DFT results

We ran GGA-PBEsol on Sn3Cd3S2Se4 (space group P-3m1) (remark: without LO-TO splitting) and found that its ω_max(Γ) is 226 1/cm.
We ran PET-MAD-S 1.6 (machine-learned potential) on ordered Ga0.5In0.5Se (space group R3m) (remark: without LO-TO splitting) and found that its ω_max(Γ) is 185 1/cm.
We ran GGA-PBEsol on LaPO3 (space group R3m) (remark: without LO-TO splitting) and found that its ω_max(Γ) is 886 1/cm.
We ran rVV10 on skippenite (Bi2Se2Te) (space group R-3m) (-0.75% biaxial strain in the (0001) plane) (remark: without LO-TO splitting) and found that its ω_max(Γ) is 161 1/cm. Measurements on unstrained Bi2Se2Te (rhombohedral tetradymite-type, R-3m) find a highest zone-centre phonon of 159 cm⁻¹ (300 K, polarised micro-Raman).
We ran GGA-PBEsol on Cu3Ti (space group Fm-3m) (remark: without LO-TO splitting) and found that its ω_max(Γ) is 274 1/cm.
When Hg4SSeTe2 (space group R-3m) (at 1.5 GPa) is calculated with r²SCAN (remark: without LO-TO splitting), the ω_max(Γ) is 174 1/cm.
We ran HSE on NaLiSc2Te4 (space group I-4) (remark: without LO-TO splitting) and found that its ω_max(Γ) is 258 1/cm.
We ran GGA-PBEsol on epsilon-iron monosilicide (ε_biax = +1% in the (001) plane) (remark: without LO-TO splitting) and found that its ω_max(Γ) is 475 1/cm. Experiment gives unstrained FeSi (cubic, P213) a highest zone-centre phonon of 466 cm⁻¹ (single crystal, 20 K, infrared reflectivity with Kramers-Kronig analysis).
When AuPtRhLu (space group Pmmm) (keeping the ScRhPtAu lattice) is calculated with PET-MAD-S 1.6 (machine-learned potential) (remark: without LO-TO splitting), the ω_max(Γ) is 202 1/cm.
We ran HSEsol on HfCu2Rb2S4 (space group C222) (uniaxial strain ∥ [001]: -1.5%) (remark: without LO-TO splitting) and found that its ω_max(Γ) is 396 1/cm.
When Pt2YMg2 (space group I4/mmm) is calculated with PET-OMat-S (machine-learned potential) (remark: without LO-TO splitting), the ω_max(Γ) is 348 1/cm.
We ran GGA-PBEsol on AuSrAs (space group P6_3/mmc) (keeping the SrAgAs lattice) (remark: doubtful: differences from other cells or methods may come from unequal k-meshes, smearings or other settings; without LO-TO splitting) and found that its ω_max(Γ) is 157 1/cm.
When potassium aurate(III) (space group Cmcm) (ε_biax = +0.75% in the (001) plane) is calculated with GGA-PBEsol (remark: without LO-TO splitting), the ω_max(Γ) is 602 1/cm.
When InSn (space group P4/mmm) (+2% uniaxial strain along [100]) is calculated with SevenNet-0 (machine-learned potential) (remark: without LO-TO splitting), the ω_max(Γ) is 49 1/cm.
We ran PET-OMAD-S (machine-learned potential) on CaMg2Sb2 (space group P-3m1) (at 6 GPa) (remark: without LO-TO splitting) and found that its ω_max(Γ) is 278 1/cm.
When ordered Ta0.5Nb0.5C (space group R3m) is calculated with SevenNet-0 (machine-learned potential) (remark: without LO-TO splitting), the ω_max(Γ) is 649 1/cm.
We ran PET-MAD-S 1.6+D3(BJ) (machine-learned potential) on ZnBeGe2As4 (space group I-4) ([100], [001] shear strain component = +2.25%) (remark: without LO-TO splitting) and found that its ω_max(Γ) is 523 1/cm.
We ran r²SCAN on Cd2K2F4BrCl (space group I4mm) (remark: without LO-TO splitting) and found that its ω_max(Γ) is 438 1/cm.
We ran GGA-PBEsol on SnCd4Se5 (space group I4/mmm) (remark: without LO-TO splitting) and found that its ω_max(Γ) is 165 1/cm.
When VTiCSi (space group P-3m1) is calculated with PET-OMAD-S (machine-learned potential) (remark: without LO-TO splitting), the ω_max(Γ) is 688 1/cm.
We ran PET-OMat-S (machine-learned potential) on Au3Fe (space group Pmmn) (keeping the TaAu3 lattice) (remark: without LO-TO splitting) and found that its ω_max(Γ) is 147 1/cm.
When SiTiN2O (space group I4mm) is calculated with SevenNet-0 (machine-learned potential) (remark: without LO-TO splitting), the ω_max(Γ) is 885 1/cm.
We ran DFT-LDA on wurtzite cadmium(II) oxide (+4.5% biaxial strain parallel to (10-10), zero out-of-plane strain) (remark: without LO-TO splitting) and found that its ω_max(Γ) is 407 1/cm. In experiments on unstrained CdO (rocksalt, Fm-3m), the highest zone-centre phonon is 262 cm⁻¹ (infrared measurements).
When chalcopyrite AIS (uniaxial strain ∥ [100]: -1%) is calculated with SevenNet-0 (machine-learned potential) (remark: without LO-TO splitting), the ω_max(Γ) is 293 1/cm.